Calculated properties

Zn2Cd5SSe6 in No. 160 by MACE-MPA-0 (machine-learned potential) → compression modulus 45 GPa
ordered NiGe0.5Si0.5 in No. 31, (001) biaxial strain, ε = +1.5% by WC (remark: doubtful) → electronic DOS in a window of about ±0.2 eV centered on the Fermi energy 0.296 states/eV per atom
VTlCs2F6 in No. 166 by PBE+U → V/N 20.9 Å^3/atom [experiment: VTlCs2F6 (Fm-3m): volume = 19.68 Å³/atom (diffraction)]
Re2NbMo in No. 12 by PBEsol → formation energy per atom -0.04 eV/atom
rock salt KBr, 2 GPa by PBEsol+D3(BJ) → calculated Eg 4.42 eV [experiment: KBr (Fm-3m) at ambient pressure: band gap = 7.5 eV]
BaAlSiH in P3m1, -0.8% biaxial strain in the (0001) plane by HSE06 (remark: doubtful: it includes the strain energy of another functional's geometry) → ΔE vs. the undeformed cell 2.863 meV atom⁻¹
Ba2ZnAsBi in No. 46 by RPBE+D3 (remark: doubtful: it includes the strain energy of another functional's geometry) → formation energy per atom -0.81 eV/atom
In4CoEr in No. 51 by PBE → a-axis length 8.500 Å, b lattice parameter 4.269 Å, unit-cell parameter c 7.254 Å